beta-Al2TiO5, Pd-on-Al substitution, doped with 25% palladium | TASK | total spin magnetic moment of the cell: 1 μ_B | largest local magnetic moment (spin contribution): 0.615 μ_B
Ta4AlB10 (P6/mmm) | PET-MAD-S 1.6 (machine-learned potential) | ΔEf: -0.56 eV atom⁻¹
InNbO4 (P2/c), Ni-on-In substitution, 1 in every 4 substituted | B3LYP | calculated largest Eg near the Fermi energy: 2.039 eV | calculated HOMO-LUMO gap: 2.039 eV | total spin magnetic moment of the cell: 3 μ_B | largest local magnetic moment (spin contribution): 2.087 μ_B
Y2Sc2BBr5 (C2/m) | HSE06 | density of states within about 0.4 eV of the Fermi energy: 0.303 states/eV per atom
Y5Zr3N8 (R-3m) | r2SCAN | density of states within about 0.4 eV of the Fermi energy: 0.206 states/eV per atom
AlB2-type ScB2 (P6/mmm), P-on-B substitution, 1 in every 16 substituted | PET-OMat-S (machine-learned potential) | substitutional energy: -0.31 eV
Rh3Sn4 (R-3m), (10-11) surface, 10.5 Å film | PBEsol | calculated E_gap: 0.00 eV
Nb2IrPdSi2 (Pmc2_1), Ge-on-Si substitution (site 1 of 2), 1 in every 8 substituted | HSE06 | density of states within about 0.4 eV of the Fermi energy: 0.363 states/eV per atom
NdSBr (P2_1/c) | HSE06 | largest local magnetic moment (spin contribution): 2.981 μ_B
V3Al2C (P4_132), Pb-on-Al substitution, 1 in every 8 substituted | optB88-vdW (remark: doubtful: it includes the strain energy of another functional's geometry) | substitutional energy: 2.96 eV
Ba2ZnSi2O7 (C2/c) | HSE06 | ΔEf: -2.87 eV atom⁻¹
PtAuBi2 (R-3m), neutral Bi monovacancy, supercell of 28 atoms | HSE06 | density of states within about 0.4 eV of the Fermi energy: 0.393 states/eV per atom
CaCu2GeSe4 (I-42m) | PBEsol | ΔEf: -0.60 eV atom⁻¹
InGa2TeSe2 (Cm), 2D sheet, 1-layer-thick film | HSE12s | electron effective mass m*: 0.18 m₀
Hf4Pd (110) surface (I4/mmm), 9.0 Å thick film | LDA | calculated E_gap: 0.00 eV
Pt3In (100) surface (I4/mmm), 4.1 Å thick film | r2SCAN | surface energy per unit area: 1.60 J m⁻²
Cs4Au2AsBi (Amm2), Ge-on-Bi substitution, 1 in every 4 substituted | HSE06 | substitutional energy: 1.27 eV
NiAu2Zn (P4mm) | r2SCAN | V/N: 14.6 Å³ per atom
MgZnPbMnO6 (R3) | DD-RSH-CAM | largest local magnetic moment (spin contribution): 3.299 μ_B
alpha-quartz GeO2 | rigid-ion Morse (force field) | V/N: 16.6 Å³ per atom [measured: volume 13.53 Å³/atom (diffraction)]
Rh2Ni3 (001) surface (Immm), 6.4 Å thick film | HSE12s | magnetic moment: 1.18 Bohr magnetons per atom
SnGe3Se3Te (010) surface (Cm), 4.1 Å thick film | HSE06 | calculated minimum vertical band gap: 1.509 eV
Ba2IrO4 (I4/mmm) | r2SCAN | ΔEf: -2.12 eV atom⁻¹
alpha-GeTe (R3m), Rh substituting for Ge, 1 in 16 | PBEsol | calculated HOMO-LUMO gap: 0.000 eV